At the HSE06 level, Cu₃PaTe₄ (space group P-43m, cubic) shows a calculated E_g^dir of 1.23 eV.
At the HSE06 level, Cs2Pb2Te3 (space group I213) shows a calculated E_g^dir of 1.67 eV.
At the HSE06 level, BiZnO₂I (space group P4mm, tetragonal) shows a calculated E_g^dir of 3.33 eV.
At the r2SCAN+rVV10 level, K₃As₇ (space group P1, triclinic) shows a calculated E_g^dir of 1.66 eV.
According to HSE06, K₃AgO₂ (space group P4₂/mcm, tetragonal) has a calculated E_g^dir of 2.92 eV and a ρ_calc of 3.47 g/cm3. When K3AgO2 (P212121) is measured, the density is 3.45 g/cm³ (single crystal).
At the HSE06 level, TlAlSCl₂ (space group Pnma, orthorhombic) shows a calculated E_g^dir of 2.67 eV.
According to r2SCAN, CaBeSiO₄ (space group P6₃, hexagonal) has a calculated E_g^dir of 5.92 eV.
At the HSE06 level, AgNiF₃ (space group R-3, rhombohedral) shows a calculated E_g^dir of 3.64 eV.
At the HSE06 level, Rb₂Nb₃Tc₃Te₆ (space group P-6, hexagonal) shows a calculated E_g^dir of 1.08 eV.
At the HSE06+D3 level, AgTiO₂F (space group I2₁2₁2₁, orthorhombic) shows a calculated E_g^dir of 3.19 eV, a ρ_calc of 6.06 g/cm3 and an energy relative to the most stable decomposition products of 25 meV atom⁻¹.
According to HSE06, NiCoO2 (space group R-3m) has a calculated E_g^dir of 4.35 eV and a ρ_calc of 6.65 g/cm3.
At the r2SCAN+rVV10 level, cadmium iron oxide spinel ferrite shows a calculated E_g^dir of 1.52 eV. Measurements on CdFe2O4 (alloy, Fd-3m) find a smallest direct gap of 2.1 eV (film, 130 nm, optical absorption).
At the HSE06 level, IrSbP (space group P2₁2₁2, orthorhombic) shows a calculated E_g^dir of 1.27 eV.
At the HSE06 level, Ca₂CdSb₂ (space group Pnma, orthorhombic) shows a calculated E_g^dir of 0.78 eV.
At the HSE06 level, silver bismuth sulphide (space group Fd-3m, cubic) shows a calculated E_g^dir of 2.27 eV, a ρ_calc of 7.05 g/cm3 and an energy relative to the most stable decomposition products of 23 meV atom⁻¹. In the lab, AgBiS2 (matildite, P-3m1) shows a density of 6.99 g/cm³ (calculated from X-ray cell).
At the HSE06 level, Na3P (space group Fm-3m) shows a calculated E_g^dir of 1.41 eV.